r2SCAN+rVV10 gives Mg2CdZnS4 (space group I-42m) a cell volume per atom of 22.2 Å^3/atom.
HSE06 hybrid DFT predicts that BaP10 (space group Cmc21, orthorhombic) has a cell volume per atom of 23.0 Å^3/atom.
rev-vdW-DF2 gives InSiSe3 (space group P-31m) a cell volume per atom of 25.1 Å^3/atom.
HSEsol gives Ca7Se16Sn4V (space group C2/m, monoclinic) a cell volume per atom of 27.0 Å^3/atom.
r2SCAN meta-GGA gives CdGa2GeN4 (space group I-42m) a cell volume per atom of 12.2 Å^3/atom.
r2SCAN meta-GGA gives Cu9Sn2Y (space group P4/mbm, tetragonal) a cell volume per atom of 14.5 Å^3/atom.
r2SCAN meta-GGA predicts that hexagonal WC (space group P-6m2) (no spin) has a cell volume per atom of 10.4 Å^3/atom. Measurements on WC (P-6m2) find a volume of 10.38 Å³/atom (300 K, diffraction).
r2SCAN meta-GGA predicts that Ir3Mg2Zr (space group P-3m1, trigonal) has a cell volume per atom of 15.8 Å^3/atom.